Simulation summary

## HfN5Ti4 (space group R-3m), Na dopant on a Hf site, 1/4 substitution
r2SCAN results
lattice parameter along the a axis: 3.036 Å
lattice constant c: 37.13 Å
average distance from the dopant site to its 6 nearest neighbors: 2.260 Å
change in cell volume per atom: -0.519 %

## CGePb2 (space group R3m)
LDA results
near-Fermi-level density of states (DOS, window half-width ≈ 0.4 eV): 0.296 states/eV per atom

## Pb4SSe3 (space group Pm-3m)
r2SCAN results
GH: 29.42 GPa
VRH Young's modulus: 74.40 GPa
energy of mixing ΔE_mix (reference states: PbSe and PbS, both in space group Fm-3m): 9.269 meV per atom
νH: 0.264
polycrystalline longitudinal sound velocity: 3.409 km s⁻¹
polycrystalline shear wave velocity: 1.930 km s⁻¹

## La2O8SbTa (space group Cm)
HSE06 results
computed band gap Eg: 4.86 eV

## L10 PdPt, neutral Pd-on-Pt antisite, -0.5% biaxial strain in the (001) plane, 32-atom supercell
LDA results
remark: doubtful
near-Fermi-level density of states (DOS, window half-width ≈ 0.4 eV): 1.499 states/eV per atom

## In2SeTe (space group R3m)
HSE06@PBE results
computed band gap Eg: 0.57 eV

## S3SeW2 (space group Cm), free-standing 2D crystal, 2-layer
PBE+D3(BJ) results
remark: doubtful
ionization potential (IP): 5.53 eV

## Ni2AuSn (space group Cmcm), (001) surface, 8.6 Å film
vdW-DF-cx results
WF: 4.66 eV

## CoNiSi2 (space group P21), (001) surface, 8.8 Å film
revPBE results
near-Fermi-level density of states (DOS, window half-width ≈ 0.2 eV): 0.490 states/eV per atom

## Ge3Si (space group C2/m)
r2SCAN results
lattice parameter along the a axis: 13.15 Å
b lattice parameter: 3.970 Å
lattice constant c: 6.864 Å

## fluorite-type titanium dihydride (111) surface, 12.8 Å thick film
PW91 results
near-Fermi-level density of states (DOS, window half-width ≈ 0.2 eV): 0.722 states/eV per atom

## Li2TaNbO6 (space group R3), neutral Li vacancy (site 1 of 2), 40-atom cell
PBEsol results
computed widest band gap in the vicinity of the Fermi level: 3.262 eV
computed energy gap between occupied and unoccupied states: 0.000 eV

## MnPV (100) surface (space group P4/nmm), 8.7 Å thick film
PBE results
remark: doubtful
near-Fermi-level density of states (DOS, window half-width ≈ 0.2 eV): 0.869 states/eV per atom
spin polarisation in the vicinity of the Fermi level: -3.78 %
highest spin moment of any atom: 3.118 μ_B

## ZnPS3 (space group C2/m), Bi substituting for S (site 1 of 2), 1 in 18
HSEsol results
remark: doubtful
net μ_spin per cell: 0.000 μ_B
highest spin moment of any atom: 0.000 μ_B

## Cu3In2O6Sc (space group C2/m)
PBEsol results
electron effective mass m*: 0.62 m_e

## zinc-blende CdSe (space group F-43m)
Stillinger-Weber (force field) results
V/N: 27.7 A^3/atom
lab value: CdSe (P63mc): volume = 28.05 Å³/atom (diffraction)

## Cu3InO2 (0001) surface (space group R-3m), 13.0 Å thick film
PBEsol results
nearest-neighbor distance averaged over all atoms: 1.939 Å
film thickness t from the outermost nuclear positions: 10.78 Å
shortest interatomic distance: 1.833 Å

## cadmium telluride, thin (10-10)-oriented layer, ~12 Å thick
SCAN results
electron affinity χ: 4.10 eV

## Mg3S4Zn (110) surface (space group P4/mmm), 7.6 Å thick film
RPBE results
remark: doubtful: it includes the strain energy of another functional's geometry
surface energy per unit area: 0.28 J m⁻²

## CdSe4TiZn (space group I-4), ε_biaxial = -3%, strain plane (001)
PBEsol results
lattice parameter along the a axis: 5.401 Å
lattice constant c: 11.80 Å

## rutile germanium oxide (100) surface (space group P42/mnm), 8.9 Å thick film
PBEsol results
ionization potential (IP): 8.40 eV

## Co3FeTi4 (space group Im-3m)
PBE results
near-Fermi-level density of states (DOS, window half-width ≈ 0.4 eV): 0.816 states/eV per atom
spin polarisation in the vicinity of the Fermi level: 37.46 %
highest spin moment of any atom: 0.936 μ_B
energy of mixing ΔE_mix (reference states: TiFe and TiCo, both in space group Pm-3m): 1.954 meV per atom

## Al2BaP2 (space group P63/mmc), Se dopant on a P site, 1/12 substitution
PBE results
lattice parameter along the a axis: 3.971 Å
lattice constant c: 18.00 Å
average distance from the dopant site to its 3 nearest neighbors: 2.643 Å
change in cell volume per atom: 0.447 %

## C3HfVW (11-20) surface (space group P3m1), 6.3 Å thick film
PBEsol results
WF: 4.06 eV